Computed values

lutetium nickel phosphide LuNiP [Pnma, #62]; r2SCAN; computed E$_{g}$ 0.0 eV
potassium copper cobalt selenide KCuCoSe$_{2}$ [I$\bar{4}$m2, #119]; r2SCAN; average volume per atom 22 A^3/atom
Li$_{2}$PS$_{3}$ [P$\bar{3}$1m, #162]; r2SCAN; average volume per atom 18 A^3/atom [expt.: Li2PS3 (P321): volume 17.53 Å³/atom (298 K, diffraction)]
lithium aluminum fluoride Li$_{3}$AlF$_{6}$ [R$\bar{3}$, #148]; r2SCAN; net magnetic moment μ 0.0 μB/atom
Al$_{2}$MgGeO$_{6}$ [R3, #146]; r2SCAN; G-modulus 135 GPa; E-modulus 337 GPa
mercury oxide Hg$_{3}$O [P3$_{1}$21, #152]; r2SCAN+rVV10; formation energy per atom -0.2 eV atom⁻¹
Li$_{2}$SiAs$_{2}$ [Pna2$_{1}$, #33]; r2SCAN; net magnetic moment μ 0.0 μB/atom
mercury cadmium iodide HgCd$_{2}$I$_{6}$ [I$\bar{4}$2m, #121]; PBE; ρ 3.64 g/cc; signed distance to the hull of all other phases (positive above) 3 meV per atom; cohesive energy per atom 1.58 eV atom⁻¹
monoclinic BiBaO$_{3}$ [C2/m, #12]; HSE06; computed direct gap E$_{g}$^dir 1.78 eV
LiMoO2 [Pmmn]; r2SCAN+U; average volume per atom 10 A^3/atom
sodium lithium yttrium antimonide NaLi$_{5}$YSb$_{3}$ [P6$_{3}$mc, #186]; HSE06; average volume per atom 22 A^3/atom
GaCr$_{2}$C MAX phase [P6$_{3}$/mmc, #194], spin-unpolarized; r2SCAN; G-modulus 136 GPa; E-modulus 333 GPa
manganese iron fluoride MnFeF$_{4}$ [I4$_{1}$md, #109]; r2SCAN+rVV10; maximum altermagnetic spin splitting 0.04 eV; average altermagnetic spin splitting 0.016 eV; energy of the lowest non-altermagnetic order relative to the lowest altermagnetic order 18.2 meV per magnetic atom
tin tantalum tungsten sulfide SnTa$_{2}$WS$_{6}$ [P6$_{3}$22, #182]; r2SCAN+rVV10; ρ 7.00 g/cc; signed distance to the hull of all other phases (positive above) 13 meV per atom; cohesive energy per atom 5.73 eV atom⁻¹
lithium calcium chromium fluoride Li$_{2}$CaCr$_{2}$F$_{8}$ [P422, #89]; r2SCAN+U; average volume per atom 12 A^3/atom
barium lanthanum germanide Ba$_{3}$La$_{2}$Ge$_{3}$ [P6$_{3}$/mcm, #193]; r2SCAN; formation energy per atom -0.6 eV atom⁻¹
cesium potassium copper fluoride Cs$_{2}$KCu$_{3}$F$_{12}$ [C2/m, #12]; r2SCAN; computed direct gap E$_{g}$^dir 0.99 eV
GdPdSb [P63mc]; r2SCAN; formation energy per atom -1.2 eV atom⁻¹
CrSbSe3 [Pnma]; r2SCAN; ρ 5.62 g/cc; signed distance to the hull of all other phases (positive above) -21 meV per atom; cohesive energy per atom 3.30 eV atom⁻¹
chromium gallium germanide Cr$_{6}$GaGe [Pm$\bar{3}$, #200], spin-unpolarized; r2SCAN; G-modulus 140 GPa; E-modulus 353 GPa
CuCaO$_{2}$Br [Cmmm, #65]; r2SCANh; computed direct gap E$_{g}$^dir 0.75 eV; ρ 4.04 g/cc; signed distance to the hull of all other phases (positive above) 56 meV per atom
K$_{2}$GeF$_{6}$ [P$\bar{3}$m1, #164]; PBE; average volume per atom 15 A^3/atom [expt.: volume 14.13 Å³/atom (diffraction)]
cesium copper uranium telluride CsCuUTe$_{3}$ [Cmcm, #63]; r2SCAN+rVV10; G-modulus 15 GPa; E-modulus 39 GPa
LuBiSe3 [P21/m]; HSE06; computed direct gap E$_{g}$^dir 2.15 eV